Relaxed structures from a DFT study of interstitial Ni in Y3Al5O12 (Ia-3d)

They can include metastable forms and reference structures, such as a clean host or a free molecule. Learned potentials proposed many of the starting structures, and made any amorphous part.

A periodic cell (Al20NiO48Y12, charge +2), relaxed in r2SCAN with forces of up to 0.35 eV/Å left:
81
Lattice="6.0052 6.0052 -6.0052 6.0052 6.0052 6.0052 6.0052 -6.0052 -6.0052" pbc="T T T"
O 11.498 0.389 -10.243
Ni 11.114 2.052 -9.619
Al 10.437 -0.2 -8.913
O 12.858 2.228 -8.814
O 9.373 1.13 -8.342
Al 11.974 3.021 -7.469
O 8.41 3.38 -7.213
O 7.786 -0.456 -6.527
O 11.401 1.801 -6.36
O 12.629 4.219 -6.391
O 6.639 -4.137 -6.291
Al 9.165 -1.472 -6.079
Y 9.003 1.5 -5.963
Al 9.007 4.508 -5.986
Y 15.016 4.495 -5.987
Al 12.011 6.004 -5.993
O 6.641 1.826 -5.669
O 10.279 -0.326 -5.403
O 7.79 5.652 -5.392
O 13.796 6.356 -5.391
O 8.709 -2.624 -4.807
O 14.389 2.616 -4.803
O 9.611 3.375 -4.783
Y 6.601 -2.446 -4.726
Al 6.01 3.003 -4.505
Y 12.005 3.005 -4.485
O 6.377 -0.379 -4.216
O 12.391 0.617 -4.216
O 11.619 5.403 -4.218
O 8.671 1.24 -3.574
O 15.306 4.718 -3.62
O 9.352 7.245 -3.562
O 4.797 2.384 -3.385
O 7.229 3.59 -3.363
O 13.229 8.384 -3.359
Y 10.528 0.024 -3.009
Y 4.488 0.072 -3.018
Al 7.528 0.08 -2.952
Al 9.028 3.014 -2.986
Y 7.503 5.94 -3.023
Al 10.498 6.015 -2.994
Y 13.48 5.979 -3.015
O 4.765 -2.386 -2.679
O 10.793 2.391 -2.622
O 13.206 3.591 -2.619
O 8.568 -1.282 -2.499
O 2.633 1.218 -2.387
O 9.376 4.793 -2.391
O 6.373 0.622 -1.755
O 5.649 5.344 -1.758
O 11.645 6.654 -1.805
Y 6.035 2.984 -1.492
Al 11.981 3.002 -1.493
Y 12.057 9.055 -1.48
O 3.65 3.364 -1.267
O 8.437 2.642 -1.166
O 9.559 8.655 -1.25
O 4.226 -0.393 -0.626
O 10.219 0.358 -0.644
O 7.79 6.377 -0.638
O 11.38 4.281 -0.396
Al 11.973 6.125 -0.05
Al 12.008 0.003 -0.023
Y 3.047 1.472 -0.034
Al 9.013 1.464 0.006
Y 9.017 4.518 0.012
Al 6.039 6.018 0.009
Al 8.985 7.514 -0.024
O 5.395 1.787 0.394
O 6.646 4.214 0.375
O 11.402 10.21 0.357
O 10.214 6.41 0.583
O 9.612 2.511 1.327
Al 6.046 3.002 1.496
O 8.632 4.797 2.388
O 4.9 3.661 2.668
Al 3.232 3.026 2.975
Al 8.882 3.054 3.04
Al 7.509 6.022 2.998
Al 8.981 8.975 2.987
O 6.397 5.442 4.234

A periodic cell (Al20NiO48Y12, charge +2, atomic moments summing to 1.9 μB), relaxed in r2SCAN with forces of up to 0.45 eV/Å left:
81
Lattice="6.0052 6.0052 -6.0052 6.0052 6.0052 6.0052 6.0052 -6.0052 -6.0052" pbc="T T T"
O 11.542 0.251 -10.16
Ni 10.951 1.821 -9.317
Al 10.456 -0.429 -8.9
O 13.079 2.353 -8.75
O 9.454 1.036 -8.404
Al 12.064 3.076 -7.458
O 8.438 3.368 -7.234
O 7.801 -0.374 -6.61
O 11.433 1.804 -6.415
O 6.571 -4.166 -6.251
O 12.653 4.254 -6.339
Al 9.085 -1.463 -6.053
Y 9.016 1.507 -5.965
Al 9.021 4.511 -6
Y 15.003 4.492 -5.992
Al 12.013 6.022 -5.978
O 6.649 1.82 -5.662
O 10.255 -0.336 -5.404
O 7.788 5.636 -5.407
O 13.806 6.394 -5.369
O 8.53 -2.583 -4.8
O 14.366 2.577 -4.794
O 9.62 3.376 -4.789
Y 6.368 -2.538 -4.655
Al 6.017 2.99 -4.501
Y 12.001 2.997 -4.478
O 6.397 -0.431 -4.234
O 12.369 0.618 -4.215
O 11.632 5.402 -4.21
O 15.248 4.655 -3.652
O 8.667 1.235 -3.594
O 9.35 7.228 -3.605
O 4.795 2.397 -3.363
O 7.235 3.581 -3.359
O 13.247 8.419 -3.359
Y 10.515 -0.001 -2.998
Y 4.495 0.097 -3.003
Al 7.53 0.068 -2.964
Al 9.03 3.005 -2.99
Y 7.526 5.937 -3.011
Al 10.5 6.02 -3.007
Y 13.473 5.988 -3.019
O 4.806 -2.362 -2.627
O 10.783 2.376 -2.617
O 13.191 3.563 -2.607
O 8.591 -1.239 -2.433
O 2.616 1.216 -2.355
O 9.388 4.79 -2.394
O 6.378 0.618 -1.761
O 11.635 6.669 -1.815
O 5.68 5.291 -1.719
Y 6.059 2.963 -1.465
Al 11.972 2.981 -1.484
Y 12 9.025 -1.486
O 3.628 3.394 -1.252
O 8.447 2.64 -1.162
O 9.549 8.641 -1.236
O 4.227 -0.363 -0.61
O 10.228 0.355 -0.593
O 7.795 6.358 -0.629
O 11.402 4.296 -0.423
Al 11.996 6.114 -0.06
Y 3.021 1.494 0.004
Al 9.038 1.489 0.038
Y 9.019 4.528 -0.013
Al 6.034 5.999 0.023
Al 8.988 7.501 -0.015
Al 12 11.977 0.003
O 11.389 10.175 0.348
O 5.391 1.792 0.397
O 6.652 4.208 0.408
O 10.231 6.405 0.589
O 9.693 2.588 1.317
Al 6.012 3.006 1.516
O 8.642 4.853 2.375
O 4.813 3.617 2.657
Al 3.071 2.999 2.998
Al 8.875 3.164 3.006
Al 7.489 6.039 3.005
Al 8.945 8.944 2.997
O 6.384 5.419 4.229

A periodic cell (Al20NiO48Y12, charge +4), relaxed in r2SCAN with forces of up to 0.36 eV/Å left:
81
Lattice="6.0052 6.0052 -6.0052 6.0052 6.0052 6.0052 6.0052 -6.0052 -6.0052" pbc="T T T"
O 11.514 0.775 -10.141
Al 10.837 -0.801 -9.676
O 13.08 2.221 -8.606
O 10.838 3.295 -8.625
O 9.39 1.251 -8.361
Ni 11.187 1.381 -8.397
O 11.563 -0.418 -8.024
Al 12.175 3.214 -7.458
O 8.385 3.379 -7.227
O 7.785 -0.365 -6.594
O 11.397 1.798 -6.567
O 6.609 -4.192 -6.378
O 12.665 4.295 -6.282
Al 9.039 -1.487 -6.046
Y 8.934 1.502 -5.958
Al 9.016 4.51 -6.018
Y 14.934 4.512 -6.047
Al 12.013 6.046 -5.957
O 6.609 1.814 -5.655
O 10.258 -0.331 -5.461
O 7.785 5.672 -5.411
O 13.81 6.424 -5.402
O 5.404 4.401 -5.255
O 8.435 -2.627 -4.79
O 14.353 2.592 -4.826
O 9.615 3.365 -4.795
Y 6.073 -2.883 -4.615
Al 6.096 2.934 -4.46
Y 12.011 3.027 -4.446
O 6.321 -0.612 -4.207
O 12.368 0.606 -4.233
O 11.677 5.403 -4.207
O 15.234 4.699 -3.698
O 8.609 1.209 -3.615
O 9.423 7.244 -3.597
O 4.805 2.457 -3.363
O 13.224 8.413 -3.376
O 7.227 3.648 -3.315
Y 4.471 0.137 -3.059
Al 7.488 -0.009 -3.019
Y 10.486 0.003 -3.025
Al 9.051 2.99 -2.986
Al 14.932 2.969 -3.007
Y 7.695 5.958 -3.036
Al 10.576 6.024 -2.996
Y 13.558 5.998 -3.008
O 10.798 2.354 -2.642
O 13.193 3.601 -2.64
O 8.554 -1.286 -2.422
O 2.603 1.229 -2.397
O 9.45 4.789 -2.406
O 6.362 0.594 -1.795
O 11.683 6.662 -1.796
Y 6.087 2.851 -1.466
Al 11.985 3.009 -1.52
Y 12.042 8.996 -1.533
O 3.637 3.383 -1.252
O 8.444 2.622 -1.223
O 9.62 8.672 -1.233
O 4.244 -0.398 -0.645
O 10.257 0.332 -0.587
O 7.768 6.353 -0.643
O 11.4 4.244 -0.411
Y 3.043 1.518 -0.028
Al 9.054 1.509 0.014
Y 9.045 4.505 -0.022
Al 11.998 6.017 -0.045
Al 8.996 7.503 -0.037
Al 6.048 5.966 0.058
O 6.593 4.205 0.295
O 5.386 1.78 0.392
O 10.229 6.404 0.578
O 9.62 2.677 1.216
Al 6.016 3.014 1.48
O 8.688 4.812 2.413
O 4.833 3.658 2.615
Al 3.134 3.021 2.948
Al 8.937 3.042 2.964
Al 7.506 6.001 2.99
O 6.372 5.367 4.206
Al 6.073 6.071 5.867

A periodic cell (Al20NiO48Y12, charge +4, atomic moments summing to 1.9 μB), relaxed in r2SCAN with forces of up to 0.40 eV/Å left:
81
Lattice="6.0052 6.0052 -6.0052 6.0052 6.0052 6.0052 6.0052 -6.0052 -6.0052" pbc="T T T"
O 11.587 0.724 -10.069
Al 10.903 -0.905 -9.692
O 13.311 2.409 -8.659
O 10.835 3.187 -8.61
O 9.23 1.293 -8.368
Ni 11.017 1.262 -8.344
Al 12.232 3.133 -7.503
O 8.38 3.371 -7.226
O 7.783 -0.367 -6.596
O 11.483 1.734 -6.581
O 6.613 -4.2 -6.371
O 12.643 4.274 -6.332
Al 9.048 -1.478 -6.056
Y 14.927 4.522 -6.062
Al 9.028 4.512 -6.021
Y 8.898 1.499 -5.895
O 6.61 1.788 -5.663
O 10.251 -0.307 -5.456
O 7.797 5.669 -5.411
O 13.788 6.414 -5.418
O 5.428 4.371 -5.296
O 8.448 -2.605 -4.819
O 14.357 2.61 -4.825
O 9.624 3.364 -4.8
Y 6.097 -2.912 -4.584
Al 6.124 2.92 -4.474
Y 12.008 3.028 -4.467
O 6.325 -0.627 -4.187
O 12.381 0.611 -4.228
O 11.655 5.389 -4.235
O 15.253 4.736 -3.701
O 8.589 1.239 -3.614
O 9.446 7.241 -3.619
O 4.811 2.503 -3.377
O 13.183 8.44 -3.387
O 7.223 3.675 -3.324
Y 4.48 0.158 -3.057
Al 7.49 0 -3.004
Y 10.489 0.008 -3.013
Al 9.051 3.012 -2.978
Al 14.929 2.99 -3.007
Y 7.699 6.032 -3.003
Al 10.567 6.016 -3.013
Y 13.506 5.975 -3.03
O 10.798 2.361 -2.641
O 13.187 3.611 -2.642
O 8.616 -1.207 -2.4
O 2.607 1.244 -2.406
O 9.438 4.796 -2.405
O 5.511 5.503 -1.989
O 6.354 0.626 -1.804
O 11.673 6.635 -1.799
Y 6.083 2.883 -1.461
Al 11.987 3.005 -1.511
Y 11.995 8.985 -1.545
O 3.637 3.391 -1.264
O 8.446 2.628 -1.219
O 9.658 8.681 -1.207
O 4.236 -0.389 -0.667
O 7.786 6.358 -0.645
O 10.274 0.343 -0.546
O 11.396 4.229 -0.39
Al 5.996 0.033 0.018
Y 3.044 1.531 -0.018
Al 9.039 1.501 0.017
Y 9.055 4.504 -0.018
Al 11.995 5.995 -0.045
Al 9.014 7.513 -0.028
Al 6.058 5.966 0.077
O 6.593 4.216 0.309
O 5.379 1.785 0.374
O 10.236 6.403 0.591
O 9.601 2.654 1.232
Al 5.974 3.023 1.477
O 8.705 4.821 2.42
O 4.795 3.663 2.614
Al 3.068 3.03 2.963
Al 8.899 3.061 2.953
Al 7.514 6.008 2.993
O 6.381 5.362 4.201
Al 6.092 6.057 5.865

A periodic cell (Al20NiO48Y12, charge +4, atomic moments summing to 3.8 μB), relaxed in r2SCAN with forces of up to 0.30 eV/Å left:
81
Lattice="6.0052 6.0052 -6.0052 6.0052 6.0052 6.0052 6.0052 -6.0052 -6.0052" pbc="T T T"
O 11.6 0.651 -10.109
Al 10.934 -0.982 -9.696
O 13.267 2.4 -8.661
O 10.806 3.365 -8.623
Ni 10.94 1.192 -8.368
O 9.215 1.297 -8.3
Al 12.164 3.135 -7.513
O 8.39 3.395 -7.231
O 7.791 -0.375 -6.619
O 11.467 1.727 -6.582
O 6.615 -4.193 -6.367
O 12.634 4.267 -6.337
Al 9.046 -1.479 -6.05
Y 14.915 4.518 -6.066
Al 9.041 4.523 -6.01
Y 8.913 1.496 -5.891
O 6.632 1.777 -5.684
O 10.253 -0.318 -5.454
O 7.806 5.668 -5.405
O 13.786 6.415 -5.413
O 5.435 4.324 -5.325
O 8.442 -2.605 -4.817
O 14.364 2.61 -4.821
O 9.64 3.362 -4.805
Y 6.075 -2.903 -4.57
Al 6.142 2.888 -4.483
Y 12.013 3.014 -4.479
O 6.346 -0.602 -4.213
O 12.371 0.623 -4.22
O 11.65 5.393 -4.237
O 15.261 4.745 -3.696
O 8.607 1.231 -3.615
O 9.435 7.245 -3.616
O 4.82 2.527 -3.378
O 7.258 3.639 -3.354
O 13.201 8.453 -3.372
Al 7.493 0.002 -3.008
Y 10.489 0.01 -2.999
Y 4.491 0.111 -3.046
Al 9.055 3.009 -2.978
Al 14.933 2.99 -3.013
Y 7.683 6.025 -3.001
Al 10.561 6.019 -3.011
Y 13.502 5.986 -3.045
O 10.802 2.365 -2.638
O 13.191 3.613 -2.647
O 8.614 -1.211 -2.403
O 2.625 1.248 -2.402
O 9.435 4.798 -2.406
O 5.561 5.382 -1.994
O 6.359 0.627 -1.807
O 11.671 6.638 -1.806
Y 6.093 2.914 -1.463
Al 11.993 3.008 -1.51
Y 11.989 8.994 -1.535
O 3.634 3.392 -1.263
O 8.451 2.63 -1.214
O 9.645 8.676 -1.214
O 4.237 -0.367 -0.65
O 7.785 6.359 -0.642
O 10.265 0.338 -0.547
O 11.398 4.234 -0.393
Al 5.999 0.038 0.009
Y 3.037 1.532 -0.016
Al 9.04 1.505 0.025
Y 9.05 4.509 -0.019
Al 12 5.997 -0.047
Al 9.013 7.512 -0.026
Al 6.06 5.968 0.075
O 6.605 4.219 0.331
O 5.385 1.796 0.376
O 10.241 6.407 0.59
O 9.604 2.655 1.245
Al 5.985 3.025 1.487
O 8.673 4.852 2.395
O 4.794 3.657 2.621
Al 8.912 3.124 2.947
Al 3.05 3.029 2.969
Al 7.504 6.033 3.003
O 6.385 5.376 4.222
Al 6.08 6.069 5.91

A periodic cell (Al20NiO48Y12), relaxed in r2SCAN with forces of up to 0.17 eV/Å left:
81
Lattice="6.0052 6.0052 -6.0052 6.0052 6.0052 6.0052 6.0052 -6.0052 -6.0052" pbc="T T T"
O 11.582 0.256 -10.22
Ni 10.901 1.866 -9.562
Al 10.47 -0.22 -8.886
O 13.378 2.496 -8.623
O 9.314 1.068 -8.306
Al 12.026 2.938 -7.566
O 8.411 3.387 -7.242
O 7.775 -0.418 -6.573
O 11.41 1.776 -6.374
O 12.593 4.193 -6.411
O 6.625 -4.175 -6.315
Al 9.08 -1.479 -6.039
Y 9 1.5 -6.009
Al 9.007 4.514 -6.015
Y 15.019 4.501 -6.006
Al 12.005 5.977 -6.017
O 6.619 1.803 -5.666
O 10.245 -0.342 -5.396
O 7.802 5.655 -5.419
O 13.78 6.343 -5.409
O 8.586 -2.607 -4.79
O 14.39 2.617 -4.804
O 9.607 3.379 -4.809
Y 6.385 -2.668 -4.582
Al 6 3.006 -4.52
Y 11.999 3.007 -4.527
O 6.393 -0.463 -4.216
O 12.379 0.626 -4.213
O 11.621 5.38 -4.232
O 8.652 1.244 -3.621
O 15.316 4.713 -3.613
O 9.403 7.228 -3.62
O 4.792 2.389 -3.384
O 7.212 3.609 -3.395
O 13.194 8.384 -3.342
Y 4.495 0.031 -3.011
Y 10.516 0.035 -2.997
Al 7.532 0.062 -2.973
Al 8.992 3.026 -3.025
Al 10.495 5.992 -3.015
Y 13.479 5.973 -3.004
Y 7.464 6.077 -3.005
Al 9.104 9.022 -2.978
O 4.789 -2.372 -2.69
O 10.779 2.409 -2.635
O 13.199 3.579 -2.628
O 8.667 -1.169 -2.4
O 2.633 1.231 -2.382
O 9.342 4.803 -2.408
O 6.371 0.609 -1.776
O 11.63 6.606 -1.802
O 5.658 5.294 -1.712
Y 6.038 2.988 -1.503
Al 11.98 2.995 -1.49
Y 12.004 9.009 -1.498
O 8.388 2.623 -1.251
O 3.622 3.381 -1.245
O 9.659 8.639 -1.203
O 4.219 -0.369 -0.628
O 10.219 0.398 -0.594
O 7.784 6.389 -0.615
O 11.38 4.254 -0.392
Y 3.038 1.497 -0.002
Al 8.962 1.497 -0.014
Y 9.002 4.511 -0.032
Al 6.02 5.999 0.023
Al 11.994 6.057 -0.031
Al 9.006 7.51 -0.012
Al 12.004 11.998 -0.004
O 11.391 10.186 0.318
O 5.406 1.784 0.371
O 6.634 4.209 0.398
O 10.219 6.383 0.599
O 9.385 2.678 1.205
Al 6.008 2.997 1.505
O 8.611 4.844 2.407
O 4.83 3.636 2.654
Al 8.869 3.105 2.98
Al 7.492 6.049 3.015
Al 8.979 8.978 2.994
O 6.372 5.44 4.227

A periodic cell (Al20NiO48Y12, charge +1, atomic moments summing to 0.9 μB), relaxed in r2SCAN with forces of up to 0.14 eV/Å left:
81
Lattice="6.0052 6.0052 -6.0052 6.0052 6.0052 6.0052 6.0052 -6.0052 -6.0052" pbc="T T T"
O 11.565 0.279 -10.203
Ni 10.915 1.921 -9.636
Al 10.45 -0.257 -8.886
O 13.239 2.412 -8.694
O 9.357 1.081 -8.336
Al 12.033 3.007 -7.526
O 8.412 3.385 -7.23
O 7.777 -0.418 -6.569
O 11.425 1.789 -6.405
O 12.613 4.221 -6.393
O 6.622 -4.161 -6.3
Al 9.103 -1.472 -6.057
Y 9.006 1.504 -6.001
Al 9.01 4.512 -6.005
Y 15.006 4.495 -5.998
Al 12.003 5.994 -6.001
O 6.629 1.814 -5.668
O 10.256 -0.334 -5.405
O 7.794 5.648 -5.41
O 13.781 6.357 -5.394
O 8.608 -2.602 -4.797
O 14.377 2.604 -4.8
O 9.613 3.375 -4.802
Y 6.442 -2.576 -4.634
Al 6.003 3.004 -4.515
Y 11.997 2.999 -4.516
O 6.397 -0.423 -4.223
O 12.377 0.623 -4.218
O 11.622 5.387 -4.226
O 8.659 1.24 -3.609
O 15.302 4.704 -3.629
O 9.377 7.216 -3.605
O 4.79 2.391 -3.383
O 7.221 3.603 -3.385
O 13.199 8.396 -3.347
Y 10.508 0.009 -3.006
Y 4.499 0.055 -3.015
Al 7.529 0.076 -2.96
Al 9.011 3.011 -3.013
Al 14.974 2.965 -3.015
Y 7.506 5.982 -3.008
Al 10.5 5.997 -3.009
Y 13.481 5.976 -3.009
Al 9.072 8.997 -2.981
O 4.802 -2.382 -2.695
O 10.782 2.39 -2.631
O 13.195 3.58 -2.625
O 8.616 -1.21 -2.419
O 2.628 1.225 -2.378
O 9.367 4.787 -2.403
O 6.369 0.622 -1.765
O 11.63 6.628 -1.805
O 5.668 5.318 -1.727
Y 6.035 2.982 -1.491
Al 11.975 2.991 -1.494
Y 11.991 9.02 -1.494
O 3.632 3.383 -1.258
O 8.402 2.633 -1.221
O 9.601 8.635 -1.217
O 4.221 -0.376 -0.628
O 10.218 0.382 -0.595
O 7.793 6.365 -0.624
O 11.38 4.269 -0.401
Y 3.035 1.491 -0.009
Al 8.97 1.484 -0.013
Y 9.006 4.509 -0.01
Al 6.03 6.007 0.016
Al 11.989 6.088 -0.042
Al 8.991 7.503 -0.009
Al 12.005 11.999 -0.01
O 11.387 10.194 0.336
O 5.39 1.783 0.384
O 6.631 4.207 0.4
O 10.218 6.391 0.596
O 9.467 2.621 1.252
Al 5.995 3 1.51
O 8.62 4.836 2.402
O 4.812 3.627 2.659
Al 8.86 3.106 3.012
Al 7.49 6.043 3.008
O 6.374 5.436 4.226

A periodic cell (Al20NiO48Y12, charge +3, atomic moments summing to 1 μB), relaxed in r2SCAN with forces of up to 0.32 eV/Å left:
81
Lattice="6.0052 6.0052 -6.0052 6.0052 6.0052 6.0052 6.0052 -6.0052 -6.0052" pbc="T T T"
O 11.543 0.699 -10.16
Al 10.857 -0.861 -9.643
O 13.045 2.246 -8.611
O 9.389 1.286 -8.375
Ni 11.211 1.32 -8.41
Al 12.085 3.247 -7.487
O 8.386 3.404 -7.224
O 7.793 -0.362 -6.612
O 11.373 1.807 -6.584
O 6.605 -4.189 -6.365
O 12.652 4.29 -6.289
Al 9.03 -1.488 -6.046
Y 8.964 1.506 -5.994
Al 9.021 4.514 -6.003
Y 14.919 4.505 -6.045
O 6.624 1.811 -5.679
O 10.26 -0.342 -5.474
O 7.784 5.664 -5.402
O 13.809 6.427 -5.401
O 5.403 4.365 -5.264
O 8.428 -2.617 -4.782
O 14.354 2.587 -4.823
O 9.64 3.36 -4.802
Y 6.053 -2.869 -4.589
Al 6.103 2.906 -4.465
Y 12.013 3.02 -4.457
O 6.35 -0.572 -4.24
O 12.352 0.611 -4.244
O 11.682 5.415 -4.203
O 15.232 4.696 -3.697
O 8.632 1.198 -3.622
O 9.409 7.244 -3.589
O 4.806 2.467 -3.361
O 7.278 3.584 -3.353
O 13.232 8.424 -3.363
Y 4.473 0.047 -3.028
Al 7.491 0.003 -3.021
Y 10.486 -0.001 -3.022
Al 9.055 2.977 -2.991
Al 14.935 2.955 -3.006
Y 7.672 5.936 -3.034
Al 10.573 6.029 -2.996
Y 13.576 6.022 -3.003
O 4.815 -2.4 -2.645
O 10.801 2.352 -2.634
O 13.193 3.589 -2.641
O 8.558 -1.276 -2.421
O 2.612 1.21 -2.401
O 9.45 4.787 -2.412
O 5.632 5.37 -2.009
O 6.363 0.599 -1.795
O 11.68 6.666 -1.796
Y 6.068 2.912 -1.47
Al 11.99 3.008 -1.513
Y 12.045 9.013 -1.528
O 8.447 2.623 -1.215
O 3.604 3.365 -1.244
O 9.615 8.671 -1.23
O 4.235 -0.366 -0.601
O 10.244 0.326 -0.587
O 7.767 6.355 -0.646
O 11.403 4.249 -0.409
Al 12.059 0.071 -0.095
Al 6.007 0.053 0.049
Y 3.032 1.521 -0.018
Al 9.056 1.51 0.021
Y 9.039 4.507 -0.018
Al 6.044 5.946 0.032
Al 12.003 6.023 -0.045
Al 8.994 7.501 -0.036
O 6.616 4.205 0.326
O 5.392 1.797 0.389
O 10.226 6.401 0.581
O 9.645 2.676 1.219
Al 6.024 3.015 1.492
O 8.633 4.816 2.376
O 4.828 3.654 2.623
Al 3.113 3.019 2.958
Al 8.971 3.068 2.976
Al 7.489 6.01 2.984
O 6.365 5.385 4.221

A periodic cell (Al20NiO48Y12, charge +3, atomic moments summing to 2.9 μB), relaxed in r2SCAN with forces of up to 0.32 eV/Å left:
81
Lattice="6.0052 6.0052 -6.0052 6.0052 6.0052 6.0052 6.0052 -6.0052 -6.0052" pbc="T T T"
O 11.616 0.642 -10.12
Al 10.936 -0.981 -9.676
O 13.268 2.412 -8.658
Ni 10.963 1.184 -8.379
O 9.217 1.332 -8.365
Al 12.15 3.153 -7.525
O 8.367 3.409 -7.21
O 7.791 -0.369 -6.619
O 11.465 1.739 -6.598
O 6.612 -4.189 -6.365
O 12.637 4.266 -6.331
Al 9.039 -1.481 -6.057
Y 14.918 4.517 -6.057
Al 9.023 4.524 -6.004
Y 8.914 1.512 -5.932
O 6.626 1.777 -5.686
O 10.252 -0.316 -5.475
O 7.801 5.677 -5.394
O 13.789 6.415 -5.411
O 5.43 4.323 -5.316
O 8.442 -2.598 -4.809
O 14.363 2.605 -4.82
O 9.645 3.363 -4.807
Y 6.073 -2.897 -4.564
Al 6.136 2.884 -4.482
Y 12.01 3.015 -4.482
O 6.352 -0.592 -4.218
O 12.367 0.617 -4.236
O 11.662 5.398 -4.228
O 15.265 4.731 -3.696
O 8.612 1.228 -3.623
O 9.436 7.247 -3.608
O 4.82 2.518 -3.375
O 7.263 3.621 -3.359
O 13.189 8.452 -3.374
Y 4.484 0.049 -3.02
Al 7.495 0.009 -3.009
Y 10.493 0.009 -3.007
Al 9.054 3.004 -2.986
Al 14.939 2.975 -3.007
Y 7.679 6.016 -3.002
Al 10.566 6.022 -3.011
Y 13.527 5.985 -3.023
O 13.192 3.599 -2.65
O 4.812 -2.543 -2.63
O 10.8 2.365 -2.637
O 8.614 -1.204 -2.399
O 2.627 1.226 -2.411
O 9.439 4.794 -2.41
O 5.595 5.348 -1.991
O 6.357 0.62 -1.803
O 11.672 6.639 -1.8
Y 6.074 2.924 -1.463
Al 11.993 3.009 -1.511
Y 12.009 9.012 -1.534
O 3.615 3.375 -1.255
O 8.448 2.628 -1.214
O 9.648 8.679 -1.207
O 4.232 -0.366 -0.628
O 7.791 6.36 -0.643
O 10.26 0.339 -0.548
O 11.398 4.234 -0.393
Al 5.998 0.038 0.022
Y 3.038 1.534 -0.012
Al 9.04 1.505 0.027
Y 9.047 4.506 -0.013
Al 6.055 5.961 0.048
Al 12.004 5.997 -0.045
Al 9.016 7.51 -0.023
O 6.608 4.217 0.333
O 5.387 1.798 0.377
O 10.238 6.399 0.598
O 9.616 2.658 1.238
Al 5.981 3.029 1.489
O 8.649 4.828 2.39
O 4.792 3.665 2.623
Al 3.047 3.031 2.972
Al 8.921 3.096 2.975
Al 7.497 6.022 2.994
O 6.37 5.394 4.221
Al 6.073 6.074 5.921

A periodic cell (Al20NiO48Y12, charge +3, atomic moments summing to 1 μB), relaxed in r2SCAN with forces of up to 0.39 eV/Å left:
81
Lattice="6.0052 6.0052 -6.0052 6.0052 6.0052 6.0052 6.0052 -6.0052 -6.0052" pbc="T T T"
O 11.565 0.656 -10.082
Al 10.453 -0.385 -9.126
O 13.072 2.348 -8.572
O 9.545 1.077 -8.409
Ni 11.354 1.507 -8.363
Al 12.124 3.39 -7.454
O 8.448 3.335 -7.25
O 7.785 -0.354 -6.622
O 11.409 1.929 -6.546
O 6.588 -4.215 -6.345
O 12.706 4.353 -6.22
Al 9.022 -1.481 -6.032
Al 9.027 4.494 -6.025
Y 15.014 4.51 -6.012
Y 8.934 1.504 -5.939
O 6.611 1.808 -5.637
O 10.246 -0.323 -5.451
O 7.785 5.634 -5.424
O 13.817 6.448 -5.353
O 8.422 -2.621 -4.788
O 14.354 2.571 -4.816
O 9.619 3.365 -4.791
Y 6.065 -2.856 -4.61
Al 6.013 2.999 -4.496
Y 12.014 3.013 -4.458
O 12.353 0.619 -4.253
O 6.352 -0.583 -4.231
O 11.637 5.436 -4.187
O 15.22 4.664 -3.706
O 8.634 1.204 -3.615
O 9.343 7.229 -3.593
O 4.782 2.416 -3.37
O 7.229 3.596 -3.357
O 13.256 8.399 -3.352
Y 4.478 0.095 -3.052
Y 7.605 5.871 -3.067
Al 7.493 0.013 -3.016
Y 10.491 -0.007 -3.014
Al 14.942 2.94 -3.02
Al 9.034 2.981 -2.992
Al 10.51 6.035 -2.983
Y 13.462 6.006 -3.011
O 4.822 -2.447 -2.643
O 10.791 2.353 -2.638
O 13.188 3.582 -2.634
O 8.556 -1.269 -2.415
O 2.603 1.216 -2.383
O 9.415 4.774 -2.404
O 6.367 0.598 -1.786
O 5.641 5.454 -1.825
O 11.639 6.665 -1.791
Y 6.049 2.922 -1.483
Al 11.983 2.983 -1.507
Y 12.018 9.025 -1.489
O 3.613 3.401 -1.252
O 8.427 2.626 -1.215
O 9.591 8.656 -1.239
O 4.248 -0.388 -0.618
O 10.239 0.362 -0.593
O 7.769 6.35 -0.647
O 11.404 4.244 -0.413
Y 3.015 1.506 -0.019
Al 9.043 1.52 0.021
Y 9.029 4.512 -0.027
Al 6.05 5.936 0.037
Al 11.993 6.038 -0.033
Al 8.981 7.498 -0.042
Al 6.016 0.073 0.063
O 5.38 1.798 0.392
O 6.625 4.191 0.353
O 11.416 10.285 0.446
O 10.218 6.394 0.575
O 9.648 2.669 1.232
Al 6.031 2.999 1.509
O 8.65 4.827 2.378
O 4.819 3.626 2.629
Al 3.094 3.011 2.969
Al 8.964 3.085 2.951
Al 7.492 6.02 2.972
O 6.374 5.393 4.185
Al 6.03 6.007 5.914
